Relaxed structures from a DFT study of Mo on Al's site in LaAlO3 (R-3c)

They can include metastable forms and reference structures, such as a clean host or a free molecule. Learned potentials proposed many of the starting structures, and made any amorphous part.

A periodic cell (Al39La40MoO120, charge +1, atomic moments summing to 1.8 μB), relaxed in r2SCAN:
200
Lattice="-2.6844 -4.6495 13.1107 8.0532 7.7492 8.7405 -13.4219 1.5498 4.3702" pbc="T T T"
Mo 0 0 0
La -5.38 0.001 3.287
O -2.874 -0.011 3.308
O -1.269 2.18 3.272
O 1.422 2.501 3.319
La -0.004 0.014 3.35
Al -8.054 1.554 4.37
Al -2.692 1.551 4.378
La -2.689 -1.553 5.472
O -6.796 0.641 5.468
O -1.42 0.637 5.466
O -9.488 0.915 5.455
O -4.11 0.931 5.478
O 1.26 0.912 5.467
O -7.902 3.103 5.466
La -5.372 3.103 5.465
O -2.52 3.104 5.457
La -0.004 3.105 5.473
O 2.856 3.094 5.477
Al -5.369 0.003 6.558
Al -0.001 0 6.569
Al -2.685 4.649 6.555
Al 2.676 4.64 6.554
O -6.627 -0.919 7.647
O -3.94 -0.636 7.643
O -10.913 1.557 7.641
La -2.686 1.552 7.647
O -9.321 3.74 7.64
O -3.951 3.73 7.634
O 1.412 3.738 7.641
La 5.308 6.16 7.62
O -1.262 -0.918 7.653
O -9.304 -0.625 7.655
O -5.536 1.547 7.656
O -0.161 1.547 7.654
La -8.043 1.552 7.654
O -6.636 4.012 7.653
O -1.268 4.01 7.653
O 4.095 4.004 7.654
Al -2.685 -1.55 8.745
Al -8.053 -1.55 8.741
Al -10.739 3.106 8.748
Al -5.366 3.097 8.737
Al 0 3.1 8.741
O -1.428 -2.473 9.844
O -4.12 -2.176 9.825
O -13.265 0.007 9.828
La -10.737 -0.002 9.841
O -7.885 -0.003 9.837
La -5.374 0.006 9.825
O -2.524 0 9.84
La 0.005 0.014 9.833
O -9.473 2.181 9.823
O -4.099 2.187 9.825
O 1.269 2.193 9.829
O -6.787 2.464 9.843
O -1.415 2.461 9.836
La -8.058 4.635 9.828
O -5.186 4.64 9.818
La -2.675 4.641 9.821
O 0.161 4.649 9.831
La 2.677 4.639 9.834
O -1.417 6.838 9.835
O 3.935 6.83 9.843
O 1.262 7.11 9.827
O 6.571 7.149 9.891
Al -5.395 -3.079 10.905
Al -8.058 1.546 10.928
Al 2.684 1.55 10.926
Al -2.682 1.564 10.921
Al -5.376 6.157 10.897
Al 0.014 6.192 10.918
Al 5.337 6.185 10.95
O -3.97 -3.652 12.002
O -10.901 -1.559 12.027
O -0.173 -1.556 12.035
La -13.416 -1.547 12.01
La -8.064 -1.542 12.012
O -5.553 -1.531 12.008
La -2.673 -1.465 12.013
O -9.324 0.625 12.009
O 1.414 0.632 12.004
O -3.956 0.652 12.014
O -12.001 0.909 12.017
O -6.641 0.92 12.03
O -1.272 0.907 12.022
La -10.742 3.099 12.021
O -8.239 3.082 12.029
La -5.367 3.083 12.01
O -2.838 3.102 12.014
La 0.002 3.1 12.019
O 2.518 3.092 12.027
O -6.644 5.228 11.985
O -1.265 5.298 12.011
O 4.105 5.264 12.016
O -3.948 5.556 12.024
O 1.424 5.556 12.015
O -5.62 7.646 11.972
La -2.62 7.69 11.985
O -0.149 7.747 12.016
Al -10.739 0.003 13.11
Al -5.378 0.007 13.112
Al 0.005 0.014 13.116
Al -8.059 4.636 13.106
Al -2.676 4.643 13.109
Al 2.685 4.647 13.111
O -7.905 -3.097 14.205
La -5.433 -3.039 14.237
O -2.434 -2.996 14.25
O -9.477 -0.906 14.206
O -4.105 -0.905 14.198
O -12.159 -0.613 14.206
O -6.789 -0.649 14.21
O -1.409 -0.578 14.237
La -8.055 1.55 14.202
O -5.215 1.548 14.207
O -10.571 1.558 14.195
La -2.687 1.568 14.212
O 0.185 1.568 14.193
La 2.688 1.55 14.202
O -6.782 3.743 14.2
O -1.412 3.73 14.191
O 3.948 3.741 14.205
O -9.468 4.018 14.217
O -4.098 3.998 14.208
O 1.27 4.024 14.213
La -5.381 6.114 14.209
O -7.881 6.206 14.186
O -2.5 6.181 14.213
La 0.012 6.192 14.208
O 2.849 6.208 14.195
O -4.084 8.301 14.219
Al -13.39 -1.536 15.272
Al -8.067 -1.542 15.304
Al -2.678 -1.507 15.324
Al -5.371 3.086 15.301
Al 0.005 3.104 15.293
Al -2.659 7.729 15.316
O -14.625 -2.499 16.331
O -9.314 -2.461 16.395
O -11.989 -2.179 16.38
O -6.636 -2.189 16.387
La -10.731 0.01 16.387
O -8.214 0.001 16.391
La -5.377 0.009 16.4
O -2.867 0.01 16.403
La 0.004 0.014 16.395
O -6.638 2.189 16.385
O -1.266 2.186 16.378
O -9.323 2.457 16.393
O -3.954 2.464 16.397
O 1.419 2.468 16.399
La -8.058 4.636 16.389
O -5.529 4.65 16.381
La -2.68 4.643 16.396
O 5.212 4.643 16.394
O -0.168 4.653 16.384
La 2.683 4.652 16.381
O -3.934 6.826 16.396
O -6.625 7.123 16.378
Al -8.053 1.55 17.481
Al 2.686 1.544 17.474
Al -2.687 1.552 17.484
Al -5.369 6.2 17.477
La -13.362 -1.51 18.603
O -12.149 0.646 18.568
O -6.785 0.64 18.569
O -1.417 0.638 18.569
O -9.466 0.912 18.58
O -4.102 0.92 18.587
O 1.268 0.91 18.582
O -7.893 3.103 18.567
La -5.367 3.098 18.574
O -2.517 3.102 18.566
La -0.009 3.098 18.568
O 2.86 3.093 18.581
O -4.113 5.285 18.578
O 1.251 5.274 18.566
O -6.791 5.567 18.57
O -1.427 5.568 18.574
Al -10.729 0.01 19.668
Al -8.052 4.649 19.653
Al -2.685 4.646 19.663
La -8.05 1.544 20.748
O -10.909 1.556 20.745
O -3.942 3.719 20.744
O -5.533 1.545 20.764
La -2.681 1.545 20.756
O -0.151 1.547 20.755
O -9.313 3.738 20.755
O 1.435 3.735 20.767
O -6.633 4.012 20.756
O -1.257 4.009 20.754
Al -5.361 3.098 21.843
Al 0.001 3.095 21.851
O -9.476 2.149 22.903
La -8.051 4.635 22.871
La -2.673 4.648 22.935
O -5.18 4.661 22.913
O -6.785 2.47 22.95

A periodic cell (Al39La40MoO120, charge -1, atomic moments summing to 1.8 μB), relaxed in r2SCAN:
200
Lattice="-2.6844 -4.6495 13.1107 8.0532 7.7492 8.7405 -13.4219 1.5498 4.3702" pbc="T T T"
Mo 0 0 0
La -0.001 -0.006 3.116
La -5.373 0.003 3.282
O -2.891 -0.023 3.319
O -1.267 2.175 3.251
O 1.429 2.516 3.315
Al -2.682 1.546 4.363
Al -8.027 1.556 4.369
O -9.45 0.912 5.45
O -2.513 3.112 5.443
La 0 3.077 5.449
La -2.665 -1.543 5.46
O -6.781 0.637 5.472
O -1.429 0.648 5.469
O -4.111 0.948 5.477
O 1.268 0.909 5.458
O -7.88 3.102 5.475
La -5.36 3.105 5.468
O 2.855 3.085 5.48
Al -0.002 -0.003 6.531
Al -5.359 0.005 6.557
Al -2.684 4.65 6.555
Al 2.674 4.64 6.551
O -3.928 -0.617 7.631
O -0.156 1.549 7.643
O -10.9 1.561 7.617
La -8.05 1.562 7.649
La -2.678 1.55 7.636
O -9.312 3.745 7.648
O -3.946 3.721 7.629
O 1.411 3.736 7.642
O -1.269 4.007 7.649
O -6.612 -0.927 7.653
O -1.256 -0.909 7.653
O -9.283 -0.607 7.663
O -5.542 1.552 7.658
O -6.63 4.027 7.66
O 4.089 4.009 7.657
La 5.321 6.184 7.671
Al -8.053 -1.55 8.741
Al -2.687 -1.548 8.742
Al -10.745 3.099 8.731
Al -5.364 3.103 8.737
Al -0.004 3.098 8.733
O -4.15 -2.151 9.792
O -13.275 -0.01 9.833
La -10.765 0.005 9.824
O -7.869 -0.006 9.847
La -5.369 0.015 9.829
O -2.524 0.009 9.832
La -0.006 0.009 9.825
O -9.475 2.17 9.814
O -4.1 2.19 9.825
O 1.264 2.192 9.828
O -6.79 2.476 9.846
O -1.416 2.461 9.83
La -8.067 4.641 9.834
O -5.17 4.641 9.818
La -2.671 4.649 9.832
O 0.155 4.647 9.828
La 2.669 4.63 9.833
O -1.431 6.83 9.842
O 1.225 7.116 9.809
O -1.43 -2.449 9.856
O 3.853 6.797 9.869
O 6.422 7.118 9.851
Al -5.417 -3.06 10.906
Al -8.063 1.548 10.926
Al -2.682 1.558 10.919
Al 2.685 1.55 10.925
Al -5.379 6.143 10.906
Al 0.003 6.198 10.92
Al 5.314 6.174 10.946
O -4.047 -3.542 12.007
O -10.914 -1.561 12.029
La -8.082 -1.547 12.011
O -5.614 -1.484 11.976
La -2.672 -1.5 12.039
O -0.146 -1.528 12.03
O -9.326 0.619 12.008
O 1.425 0.643 12.006
O -3.958 0.655 12.012
O -12 0.915 12.005
O -1.259 0.923 12.019
O -6.65 0.957 12.044
La -10.755 3.092 12.009
O -8.271 3.079 12.027
La -5.362 3.084 12.016
O -2.836 3.098 12.01
La 0.007 3.099 12.022
O 2.522 3.094 12.027
O -6.652 5.185 11.976
O 4.113 5.248 12.029
O -1.251 5.282 12.016
O -3.937 5.54 12.034
O 1.433 5.558 12.007
O -5.644 7.567 12.01
La -2.648 7.717 12.043
O -0.139 7.749 12.016
Al -10.745 0.002 13.104
Al -5.389 0.017 13.106
Al 0.016 0.023 13.115
Al -8.069 4.627 13.106
Al -2.664 4.633 13.116
Al 2.692 4.647 13.117
O -7.914 -3.099 14.205
La -5.405 -3.068 14.179
O -2.409 -2.917 14.212
O -9.486 -0.908 14.215
O -4.116 -0.891 14.187
O -12.167 -0.598 14.192
O -6.803 -0.633 14.205
O -1.401 -0.535 14.245
O -10.575 1.555 14.194
La -8.06 1.551 14.199
O -5.217 1.552 14.211
La -2.692 1.566 14.206
O 0.218 1.57 14.195
La 2.702 1.557 14.211
O -6.794 3.727 14.203
O -1.403 3.692 14.177
O 3.946 3.735 14.216
O -9.478 4.007 14.216
O -4.095 3.995 14.209
O 1.273 4.031 14.213
La -5.381 6.149 14.181
O -2.439 6.134 14.246
O -7.907 6.178 14.191
La 0.029 6.197 14.21
O 2.86 6.211 14.192
O -4.007 8.191 14.214
Al -13.367 -1.525 15.275
Al -8.056 -1.548 15.301
Al -2.674 -1.493 15.315
Al -5.371 3.091 15.303
Al 0.01 3.102 15.295
Al -2.636 7.71 15.315
O -14.475 -2.469 16.37
O -9.278 -2.467 16.412
O -6.622 -2.18 16.379
O -11.906 -2.147 16.352
La -10.722 0.02 16.388
O -8.208 0.002 16.393
La -5.381 0.001 16.389
O -2.883 0.008 16.403
La 0.013 0.008 16.387
O -6.637 2.189 16.391
O -1.263 2.174 16.375
O -9.317 2.457 16.393
O -3.953 2.46 16.396
O 1.421 2.479 16.407
La -8.046 4.641 16.396
O -5.529 4.641 16.389
La -2.684 4.635 16.393
La 2.711 4.646 16.397
O -0.183 4.656 16.375
O 5.221 4.66 16.388
O -3.903 6.801 16.43
O -6.623 7.098 16.364
Al -2.689 1.547 17.484
Al -8.049 1.551 17.488
Al 2.692 1.551 17.49
Al -5.366 6.198 17.479
La -13.375 -1.535 18.551
O -12.141 0.641 18.564
O -6.784 0.642 18.572
O -1.424 0.623 18.561
O -9.464 0.914 18.58
O -4.107 0.929 18.592
O 1.259 0.904 18.573
O -7.897 3.101 18.579
La -5.376 3.1 18.586
O -2.511 3.098 18.564
La -0.004 3.087 18.572
O 2.847 3.089 18.604
O -4.126 5.267 18.591
O 1.229 5.256 18.559
O -6.797 5.558 18.568
O -1.441 5.576 18.568
Al -10.727 0.009 19.67
Al -2.694 4.645 19.665
Al -8.052 4.653 19.691
O -0.173 1.547 20.746
O -10.908 1.564 20.741
O -3.942 3.702 20.744
O -1.272 4.013 20.75
O -5.54 1.538 20.778
La -2.693 1.545 20.753
La -8.053 1.572 20.773
O -9.321 3.74 20.763
O 1.396 3.738 20.772
O -6.625 4.002 20.753
La -5.388 6.192 20.762
Al -5.371 3.104 21.858
Al -0.026 3.094 21.852
O -9.482 2.134 22.906
La -2.68 4.647 22.94
O -5.162 4.673 22.902
O -6.786 2.475 22.971
La -8.053 4.656 23.103

A periodic cell (Al39La40MoO120, charge -2, atomic moments summing to 1 μB), relaxed in r2SCAN:
200
Lattice="-2.6844 -4.6495 13.1107 8.0532 7.7492 8.7405 -13.4219 1.5498 4.3702" pbc="T T T"
La 0.006 0.009 3.061
La -5.373 0.002 3.281
O -2.901 -0.023 3.328
O -1.27 2.176 3.254
O 1.425 2.513 3.331
Al -2.676 1.546 4.368
Al -7.997 1.555 4.371
O -2.507 3.117 5.442
La -2.658 -1.539 5.46
O -6.738 0.642 5.457
O -1.422 0.65 5.475
O -9.362 0.892 5.487
O -4.088 0.945 5.499
O 1.282 0.905 5.472
O -7.864 3.105 5.477
La -5.352 3.102 5.468
La 0.006 3.071 5.451
O 2.859 3.085 5.483
Al 0.001 -0.006 6.532
Al -5.351 0.002 6.561
Al -2.685 4.649 6.556
Al 2.674 4.641 6.551
O -6.624 -0.928 7.634
La -2.677 1.542 7.646
O -0.159 1.544 7.647
O -10.879 1.564 7.627
O -3.948 3.713 7.622
O 1.406 3.73 7.638
O -1.257 -0.918 7.659
O -9.292 -0.615 7.684
O -3.94 -0.634 7.651
O -5.541 1.546 7.667
La -8.039 1.563 7.652
O -9.306 3.746 7.652
O -6.628 4.024 7.663
O -1.273 4.002 7.653
O 4.085 4.014 7.658
La 5.316 6.235 7.683
Al -8.053 -1.55 8.74
Al -10.739 3.099 8.736
Al -5.361 3.101 8.739
Al -0.004 3.093 8.736
Al -2.686 -1.562 8.759
O -4.134 -2.18 9.824
O -13.272 -0.012 9.834
La -10.769 0.011 9.822
O -7.858 -0.004 9.846
La -5.358 0.007 9.841
O -2.524 0.001 9.831
La -0.017 0.001 9.841
O -9.464 2.169 9.814
O -4.095 2.187 9.825
O 1.266 2.189 9.827
O -1.413 2.453 9.837
La -8.068 4.648 9.84
O -5.163 4.641 9.81
La -2.672 4.644 9.835
O 0.155 4.641 9.828
La 2.669 4.63 9.827
O -1.421 6.829 9.829
O 1.219 7.11 9.812
O 6.359 7.145 9.823
O -1.428 -2.47 9.873
O -6.783 2.48 9.855
O 3.83 6.805 9.868
Al -5.45 -3.068 10.905
Al -8.06 1.549 10.929
Al -2.683 1.537 10.928
Al 2.684 1.55 10.926
Al -5.379 6.136 10.895
Al 0.008 6.191 10.918
Al 5.304 6.181 10.942
O -10.924 -1.56 12.03
La -8.096 -1.551 12.013
O -5.634 -1.484 11.974
O -0.134 -1.541 12.038
O -9.333 0.617 12.002
O -3.97 0.646 12.005
O 1.424 0.638 12.003
O -12.003 0.913 12.01
O -1.256 0.916 12.023
La -10.755 3.092 12.01
O -8.277 3.081 12.03
La -5.357 3.092 12.025
O -2.834 3.088 12.016
La 0.005 3.091 12.025
O 2.517 3.091 12.029
O -6.654 5.176 11.959
O 4.112 5.247 12.024
O -1.249 5.277 12.009
O -3.934 5.527 12.027
O 1.434 5.552 12.01
O -5.644 7.55 11.995
La -2.628 7.722 12.041
O -0.115 7.741 12.018
O -4.192 -3.624 12.065
La -2.693 -1.609 12.088
O -6.656 0.96 12.05
Mo -2.682 -4.645 13.102
Al -10.749 0.005 13.106
Al -5.391 0.017 13.105
Al 0.013 0.01 13.119
Al -8.066 4.639 13.103
Al -2.663 4.631 13.117
Al 2.696 4.644 13.116
La -5.362 6.252 14.135
O -7.936 -3.094 14.203
La -5.424 -3.077 14.181
O -2.408 -2.905 14.228
O -9.487 -0.904 14.213
O -4.12 -0.881 14.194
O -12.165 -0.597 14.196
O -6.804 -0.629 14.212
O -10.57 1.558 14.192
La -8.058 1.558 14.197
O -5.22 1.56 14.206
La -2.696 1.556 14.196
O 0.222 1.568 14.191
La 2.7 1.556 14.211
O -6.797 3.732 14.199
O -1.398 3.69 14.172
O 3.95 3.736 14.211
O -9.477 4.011 14.219
O -4.086 4.004 14.216
O 1.28 4.032 14.22
O -2.422 6.135 14.245
O -7.915 6.189 14.184
La 0.042 6.2 14.209
O 2.871 6.208 14.192
O -3.879 8.27 14.165
O -1.398 -0.528 14.263
Al -13.351 -1.532 15.28
Al -8.059 -1.544 15.303
Al -2.674 -1.488 15.326
Al -5.371 3.111 15.294
Al 0.006 3.099 15.292
Al -2.607 7.717 15.315
O -11.872 -2.153 16.348
O -14.39 -2.503 16.405
O -9.267 -2.464 16.412
O -6.63 -2.18 16.392
La -10.72 0.019 16.394
O -8.207 0.007 16.394
La -5.382 0.004 16.385
O -2.89 0.007 16.412
La 0.015 0 16.383
O -6.641 2.196 16.385
O -1.27 2.168 16.366
O -9.319 2.46 16.394
O -3.959 2.461 16.396
O 1.41 2.478 16.408
La -8.038 4.647 16.384
O -5.53 4.647 16.391
La -2.695 4.641 16.381
La 2.717 4.636 16.401
O -0.196 4.652 16.375
O 5.219 4.661 16.387
O -3.918 6.826 16.4
O -6.624 7.118 16.352
Al -2.692 1.548 17.482
Al 2.686 1.55 17.486
Al -8.049 1.556 17.486
Al -5.367 6.209 17.464
La -13.367 -1.584 18.538
O 1.238 5.265 18.534
O -12.137 0.636 18.565
O -6.78 0.646 18.568
O -1.425 0.624 18.558
O -9.459 0.918 18.584
O -4.105 0.935 18.599
O 1.254 0.902 18.57
O -7.895 3.104 18.574
La -5.377 3.106 18.577
O -2.513 3.103 18.554
La -0.015 3.085 18.569
O 2.823 3.085 18.595
O -4.114 5.282 18.572
O -6.796 5.566 18.564
O -1.43 5.575 18.587
Al -10.727 0.008 19.671
Al -2.703 4.646 19.661
Al -8.054 4.654 19.692
O -0.19 1.542 20.746
O -10.912 1.563 20.74
O -9.338 3.743 20.746
O -3.966 3.702 20.721
O 1.301 3.758 20.729
O -6.63 3.997 20.746
O -5.545 1.53 20.78
La -2.701 1.546 20.753
La -8.058 1.58 20.771
O -1.318 4.005 20.766
La -5.396 6.186 20.764
Al -0.055 3.094 21.849
Al -5.376 3.102 21.854
O -9.478 2.135 22.891
La -2.677 4.646 22.94
O -5.148 4.672 22.891
O -6.781 2.471 22.969
La -8.058 4.642 23.174

A periodic cell (Al39La40MoO120, atomic moments summing to 2.7 μB), relaxed in r2SCAN:
200
Lattice="-2.6844 -4.6495 13.1107 8.0532 7.7492 8.7405 -13.4219 1.5498 4.3702" pbc="T T T"
Mo 0 0 0
La -5.378 0.002 3.283
O -2.893 -0.023 3.331
La -0.002 -0.003 3.3
O -1.267 2.169 3.268
O 1.425 2.507 3.325
Al -2.691 1.549 4.375
Al -8.042 1.554 4.37
La -2.681 -1.549 5.468
O -6.79 0.638 5.47
O -1.42 0.641 5.465
O -9.47 0.918 5.458
O -4.114 0.947 5.482
O 1.261 0.912 5.467
O -7.889 3.103 5.469
La -5.368 3.105 5.466
O -2.515 3.109 5.452
La -0.002 3.096 5.465
O 2.86 3.091 5.482
Al -5.365 0.006 6.557
Al -0.001 0 6.56
Al -2.684 4.649 6.555
Al 2.679 4.642 6.554
O -6.618 -0.923 7.65
O -1.26 -0.913 7.648
O -3.931 -0.622 7.629
O -10.906 1.557 7.647
La -2.685 1.554 7.644
O -9.319 3.74 7.642
O -3.951 3.726 7.631
O 1.413 3.736 7.642
La 5.325 6.182 7.642
O -9.291 -0.616 7.659
O -5.543 1.55 7.66
O -0.161 1.548 7.652
La -8.048 1.558 7.652
O -6.635 4.021 7.658
O -1.27 4.008 7.653
O 4.096 4.013 7.659
Al -8.053 -1.55 8.741
Al -2.688 -1.543 8.736
Al -10.739 3.104 8.745
Al -5.366 3.101 8.739
Al -0.002 3.099 8.74
O -1.429 -2.458 9.834
O -4.142 -2.154 9.791
O -13.264 0.003 9.83
La -10.741 0 9.838
O -7.878 -0.002 9.841
La -5.372 0.012 9.829
O -2.523 0.004 9.835
La -0.002 0.011 9.832
O -9.473 2.18 9.826
O -4.1 2.188 9.825
O 1.267 2.192 9.829
O -6.788 2.474 9.847
O -1.416 2.462 9.837
La -8.06 4.642 9.834
O -5.176 4.644 9.82
La -2.673 4.646 9.83
O 0.158 4.649 9.829
La 2.674 4.639 9.835
O -1.427 6.834 9.841
O 1.243 7.115 9.821
O 3.897 6.815 9.855
O 6.499 7.149 9.913
Al -5.402 -3.072 10.898
Al 2.684 1.55 10.926
Al -8.058 1.55 10.93
Al -2.684 1.559 10.922
Al -5.376 6.159 10.899
Al 0.005 6.196 10.921
Al 5.33 6.183 10.953
O -3.995 -3.602 11.955
O -10.908 -1.561 12.031
La -8.068 -1.548 12.014
O -5.579 -1.513 11.992
La -2.68 -1.504 12.012
O -0.17 -1.55 12.031
O -9.322 0.622 12.01
O -3.954 0.647 12.013
O 1.418 0.63 12.003
O -12 0.913 12.015
O -6.643 0.938 12.036
O -1.266 0.915 12.02
La -10.743 3.1 12.019
O -8.25 3.086 12.03
La -5.366 3.09 12.018
O -2.843 3.102 12.013
La 0.002 3.098 12.021
O 2.515 3.09 12.028
O -6.644 5.223 11.984
O -1.258 5.286 12.015
O 4.108 5.251 12.018
O -3.944 5.561 12.03
O 1.427 5.557 12.011
O -5.629 7.638 11.961
La -2.646 7.721 12.012
O -0.149 7.746 12.02
Al -10.739 0.004 13.11
Al -5.38 0.007 13.108
Al 0.005 0.011 13.113
Al -8.059 4.639 13.108
Al -2.673 4.642 13.113
Al 2.687 4.646 13.112
O -7.904 -3.097 14.202
La -5.408 -3.071 14.21
O -9.48 -0.908 14.211
O -4.109 -0.912 14.191
O -12.161 -0.601 14.204
O -6.795 -0.636 14.207
O -1.409 -0.573 14.238
O -5.21 1.548 14.209
O -10.569 1.559 14.193
La -8.057 1.552 14.2
La -2.687 1.56 14.205
O 0.197 1.564 14.191
La 2.69 1.551 14.202
O -6.787 3.735 14.201
O -1.41 3.712 14.185
O 3.947 3.737 14.207
O -9.471 4.02 14.219
O -4.099 4.003 14.208
O 1.269 4.027 14.211
O -7.883 6.199 14.191
La -5.373 6.153 14.209
O -2.474 6.163 14.23
La 0.014 6.198 14.207
O 2.855 6.21 14.191
O -2.423 -2.988 14.261
O -4.058 8.251 14.267
Al -13.383 -1.534 15.269
Al -8.058 -1.546 15.3
Al -2.678 -1.51 15.323
Al -5.37 3.091 15.3
Al 0.005 3.099 15.292
Al -2.651 7.722 15.324
O -14.552 -2.5 16.308
O -9.296 -2.466 16.4
O -11.95 -2.166 16.367
O -6.626 -2.185 16.38
La -10.727 0.011 16.387
O -8.21 0 16.392
La -5.38 0.003 16.391
O -2.877 0.006 16.401
La 0.007 0.007 16.388
O -6.637 2.187 16.385
O -1.265 2.176 16.374
O -9.32 2.458 16.393
O -3.953 2.462 16.397
O 1.42 2.47 16.396
La -8.051 4.638 16.39
O -5.53 4.646 16.387
La -2.68 4.638 16.392
O 5.211 4.646 16.392
O -0.174 4.652 16.38
La 2.688 4.65 16.384
O -3.911 6.804 16.431
O -6.624 7.107 16.388
Al -2.687 1.548 17.482
Al 2.686 1.546 17.476
Al -8.052 1.551 17.482
Al -5.365 6.193 17.486
La -13.378 -1.532 18.58
O -12.149 0.636 18.562
O -6.784 0.642 18.569
O -1.418 0.629 18.563
O -9.466 0.914 18.58
O -4.102 0.924 18.59
O 1.266 0.91 18.579
O -7.892 3.102 18.57
La -5.369 3.095 18.578
O -2.511 3.1 18.561
La -0.005 3.092 18.569
O 2.853 3.093 18.575
O -4.122 5.271 18.592
O 1.238 5.266 18.563
O -6.792 5.563 18.574
O -1.435 5.573 18.572
Al -10.732 0.007 19.667
Al -8.052 4.65 19.662
Al -2.688 4.643 19.665
O -10.913 1.559 20.74
O -3.939 3.702 20.739
O -5.538 1.541 20.77
La -2.685 1.545 20.755
O -0.165 1.547 20.752
La -8.051 1.553 20.756
O -9.314 3.738 20.755
O 1.417 3.732 20.763
O -6.633 4.009 20.757
O -1.263 4.011 20.752
La -5.371 6.198 20.755
Al -5.362 3.1 21.847
Al -0.011 3.095 21.851
O -9.478 2.143 22.897
La -2.674 4.647 22.937
La -8.052 4.652 22.923
O -5.16 4.672 22.891
O -6.785 2.48 22.954
